Calculated properties

6H-SiC (+2.4% biaxial strain in the (0001) plane) was studied in r2SCAN (remark: without LO-TO splitting), where its highest optical phonon frequency at Γ equals 932 cm⁻¹. Experiment gives unstrained SiC (3C (zinc blende), F-43m) a highest zone-centre phonon of 797.5 cm⁻¹ (292 K, FTIR reflectance).
SiAsS (space group P$\bar{1}$) (-1.2% uniaxial strain along [100]) was studied in rev-vdW-DF2, where its elastic strain energy equals 0.264 meV per atom and its uniaxial normal stress (compression negative) equals -0.329 GPa.
Within PBEsol, Sc2S (space group P-3m1) (+3.6% uniaxial strain along [1-100]) is found to have a min. optical phonon freq. at Γ (imag. as negative) of 178.1 cm⁻¹.
Within HSE12s+SOC, Zr3AgAl3Si2 (space group P-62m) is found to have a computed band gap E$_g$ of 0.00 eV.
Within LDA, TiRh2 (space group P63/mmc) is found to have an average DOS within approximately ±0.2 eV of the Fermi level of 0.569 states/eV per atom.
Within r2SCAN, W$_3$VCN (space group Imm2) (remark: without LO-TO splitting) is found to have a highest optical phonon frequency at Γ of 736 cm⁻¹.
Within PBE0, CdHg2SeTe2 (space group P3m1) is found to have a volume per atom of 33.2 Å^3/atom.
KAuC$_2$ (space group P4$_2$/mmc) (+1.2% biaxial strain in the (001) plane) was studied in EV93, where its mean electronic dielectric constant ε$_∞$ equals 3.747, its isotropically averaged refractive index n(λ → ∞) equals 1.936 and its extraordinary minus ordinary refractive index equals -0.336.